chalcopyrite CuGaSe2 (110), 5.9 Å film by r2SCAN+D3(BJ) → electron affinity 4.7 eV; vs observed: CuGaSe2 (I-42d): electron affinity 4 eV
La4Pb3 [I-43d], Ag_{Pb}, 1 in 12 by r2SCAN → unit cell dimension a 9.893 Å, ⟨d⟩ from the doped site to its 8 NNs 3.430 Å, volumetric strain based on volume per atom -0.931 %
defect chalcopyrite CdGa2Se4 [I-4], Tl_{Cd}, 1 in 5 by PBEsol (remark: doubtful: the moment doesn't fit the electron count, so bands are partly filled on this k-mesh) → total magnetic moment per cell 0.819 μ_B, max. atomic spin moment m_s 0.117 μ_B
rutile GeO2 (100), 8.9 Å film by HSE06@PBE → theoretical direct band gap 3.965 eV; vs observed: bulk GeO2 (rutile, P42/mnm): band gap 4.68 eV (10 K, optical absorption)
HfTi4N5 [C2/m], C substituting for N (next to 2 Hf and 4 Ti), 1 in 15 by SevenNet-0 (machine-learned potential) → energy of substitution 1.6 eV
LaAg2 [Imma] by RPBE+D3 → near-Fermi-level density of states (DOS, window half-width ≈ 0.4 eV) 0.789 states/eV per atom
MnP-type PtSi (010), 7.2 Å film by PBEsol → mean nearest-neighbor separation 2.372 Å, slab thickness between the outermost nuclei 5.363 Å, smallest interatomic separation 2.346 Å
LaYAl2O6 [Imm2], Hg_{Al}, 1 in 8 by PBE → total magnetic moment per cell 1 μ_B, max. atomic spin moment m_s 0.213 μ_B
RhCo [R-3m] by MACE-MPA-0 (machine-learned potential) → mean atomic volume 13 Å³/atom
PbTi3O8 [Cmmm], neutral Ti vacancy (site 1 of 2), 24-atom cell by WC → total magnetic moment per cell 4 μ_B, max. atomic spin moment m_s 0.601 μ_B
GdCl3 (0001) [P6_3/m], 8.1 Å film by HSE06 → electron affinity 2.7 eV
ZrO2 [Pbcn], v_{Zr}^×, 24-atom cell, Zr-rich by PET-OMat-S+D3(BJ) (machine-learned potential) → energy of formation 17.3 eV